Calculated properties

Formula  Space group  Case  measured  Theory  Remark  ΔH_f [eV per atom]
HfZr₂AlC₄  #47  -  -  PBEsol  -  -0.5
ScInO₃  #148  -  -  PBEsol  -  -2.6
Y₆Sc₄InGaN₁₂  #12  -  -  r2SCAN  -  -1.7
Ba₅Si₃  #130  -  formation enthalpy -339.2 kJ/mol (powder, Knudsen effusion vapour pressures)  revPBE  doubtful: it includes the strain energy of another functional's geometry  -0.3
TaW₂Mo₂  #12  -  -  rev-vdW-DF2  doubtful: it includes the strain energy of another functional's geometry  -0.1
WMoTe₄  #187  -  -  r2SCAN+rVV10  doubtful: it includes the strain energy of another functional's geometry  -0.2
Ga₄Al₂Sb₃N₃  #6  -  -  PBEsol  -  -0.3
NaLaHfSnO₆  #82  -  -  LDA  doubtful: it includes the strain energy of another functional's geometry  -3.0
TiSnSSe₃  #6  -  -  r2SCAN+SOC  doubtful: it includes the strain energy of another functional's geometry  -0.8
PbCdHgSeTe₂  #8  -  -  r2SCAN  -  -0.4
fluorite-type CoSi₂  -  -  formation enthalpy -24.6 kcal/mol (298 K)  PBEsol  doubtful: it includes the strain energy of another functional's geometry  -0.6
MgZn₂SiO₅  #129  -  -  SevenNet-l3i5 (machine-learned potential)  -  -2.1
scheelite-type NaReO₄  -  -  formation enthalpy -249.4 kcal/mol (298 K)  PBEsol  -  -1.8
CdGeI₄  #6  -  -  PET-MAD-S 1.6 (machine-learned potential)  doubtful: it includes the strain energy of another functional's geometry  -0.7
InGaNAs  Pm  -  -  r2SCAN  doubtful: it includes the strain energy of another functional's geometry  -0.1
Zn₄Se₃Te  #156  -  -  RPBE  doubtful: it includes the strain energy of another functional's geometry  -0.6
B2 CoGa  Pm-3m  -  formation enthalpy -71 kJ/mol, or -0.37 eV/atom (B2)  PBE  -  -0.3
Ta₂Te₂SeS  #156  -  -  LDA  doubtful: it includes the strain energy of another functional's geometry  -0.6
Al₃GaAs₄  #215  -  -  MACE-MPA-0 (machine-learned potential)  -  -0.5
low cristobalite (SiO₂)  -  -  formation enthalpy -909.5 kJ/mol (α-cristobalite, 298 K)  LDA  doubtful: it includes the strain energy of another functional's geometry  -3.1
Ga₂AsCl  #31  -  -  PBEsol  -  -0.4
Cu2O  Pn-3m  -  formation enthalpy -168.6 kJ/mol, or -0.5825 eV/atom (cubic)  PBE+D3  doubtful: it includes the strain energy of another functional's geometry  -0.3
3R-MoS₂  -  -  MoS2 (P63/mmc): formation enthalpy -64.96 kcal/mol  LDA  doubtful: it includes the strain energy of another functional's geometry  -1.1
HfZrSn2S8  Pm  sheet, 1 layer  -  PET-OMat-S+D3(BJ) (machine-learned potential)  -  -1.0
In₅P₄As  #160  -  -  LDA  -  -0.2
In₄YGaAl₆N₁₂  #1  -  -  PET-MAD-S 1.6+D3(BJ) (machine-learned potential)  -  -1.0
zinc-blende AlAs  -  -  formation enthalpy -27.8 kcal/mol, or -0.603 eV/atom (298 K)  r2SCAN  -  -0.6
Ti₅Co  #166  -  -  PBE  -  -0.1
Pt2GaSb  Pmn21  -  -  WC  doubtful: it includes the strain energy of another functional's geometry  -0.4
WGeSi  #63  -  -  r2SCAN  doubtful: it includes the strain energy of another functional's geometry  -0.1
ZrTiGe₂  #187  -  -  PBE  -  -0.6
Ga₄Se₃Te₃  #8  -  -  LDA  doubtful: it includes the strain energy of another functional's geometry  -0.2